First-principles data

[DFT-PBEsol] marcasite-type OsP2 (space group Pnnm) (remark: without LO-TO splitting): maximum zone-center phonon frequency (no LO-TO splitting) = 539 cm-1
[PET-MAD-S 1.6 (machine-learned potential)] ZB InP, +0.75% biaxial strain in the (001) plane: average κ_L at 300 K = 74.58 W m-1 K-1, 300 K lattice thermal conductivity (LTC) transverse to the c axis = 75.02 W m-1 K-1, lattice thermal conductivity parallel to c (300 K) = 73.70 W m-1 K-1, isotopically pure lattice thermal conductivity κ_pure at 300 K, averaged over x, y and z = 75.30 W m-1 K-1; vs measured: unstrained InP (cubic, F-43m): thermal conductivity = 70 W/(m K); unstrained InP (zincblende, F-43m): thermal conductivity = 70 W/(m K) (298 K), thermal conductivity = 68 W/(m K) (298 K)
[PET-MAD-S 1.6 (machine-learned potential)] Al2PAs (space group P3m1), +1.2% biaxial strain in the (0001) plane: atomic volume = 22.2 Å³ per atom
[DFT-PBE] B2 ScRu (space group Pm-3m) (remark: doubtful: it includes the strain energy of another functional's geometry): E_f = -0.51 eV/atom; vs measured: formation enthalpy = -89 kJ/mol (give or take 0.023, by direct synthesis calorimetry)
[MACE-MPA-0 (machine-learned potential)] Ta3Ru2W (space group P4/mmm): bulk elastic modulus = 251 GPa
[DFT-PBE] β1-Ni3Si, +1.6% uniaxial strain along [111]: atomic volume = 10.9 Å³ per atom
[PW91] hexagonal close-packed Y: density of states within about 0.2 eV of the Fermi energy = 1.990 states/eV per atom, average Fermi velocity = 2.541 10⁵ m/s
[DFT-PBEsol] chalcopyrite-type LiPN2, at 10 GPa: atomic volume = 8.7 Å³ per atom; vs measured: LiPN2 (I-42d) at ambient pressure: volume = 9.31 Å³/atom (diffraction)